When Cs<sub>2</sub>PtHg intermetallic [Cmcm, no. 63] is calculated with DFT (r2SCAN), the volume is 40.1 Å³/atom.

We ran r²SCAN+D4 on NbO<sub>2</sub>F [Amm2, no. 38] and found that its volume is 15.4 Å³/atom.

When RbSiF<sub>5</sub> [I4/mmm, no. 139] is calculated with r²SCAN+rVV10, the net moment is 0.00 μB/atom.

When Zn4Te3S [P-43m] is calculated with r²SCAN+rVV10, the density is 5.45 g/cm³, the energy above competing phases is 45 meV/atom and the cohesive energy is 2.76 eV/atom.

When the potassium iron vanadium oxide KFeVO<sub>4</sub> [I-4, no. 82] is calculated with DFT-PBE, the energy of formation is -1.98 eV/atom.

We ran DFT-PBE on pyrite-type SiO<sub>2</sub> [Pa-3, no. 205] and found that its net moment is 0.00 μB/atom.

We ran hybrid DFT (HSE06) on Cs16Lu5Al11O32 [P1] and found that its calculated band gap is 4.77 eV.

We ran DFT-PBE on the barium gadolinium bismuth oxide Ba<sub>2</sub>GdBiO<sub>6</sub> [P2<sub>1</sub>/c, no. 14] and found that its largest atomic moment is 6.76 μB, its magnetisation is 0.00 T and its lead of parallel spins over the best other order is -1 meV per magnetic atom.

When the uranium boride UB<sub>4</sub> [P4/mbm, no. 127] is calculated with DFT-PBE, the energy of formation is -0.51 eV/atom. Measurements on it find a formation enthalpy of -245.7 kJ/mol (298 K).

When NbSe2 [P63/mmc] is calculated with DFT (LDA), the volume is 20.1 Å³/atom. Experimentally, it has a volume of 21.44 Å³/atom (diffraction).

When Sc<sub>2</sub>Be<sub>3</sub>Zn intermetallic [P6<sub>3</sub>/mmc, no. 194] is calculated with DFT (r2SCAN), the volume is 13.8 Å³/atom.

We ran r²SCAN+rVV10 on BeSbF<sub>5</sub> [Pnma, no. 62] and found that its energy of formation is -2.91 eV/atom.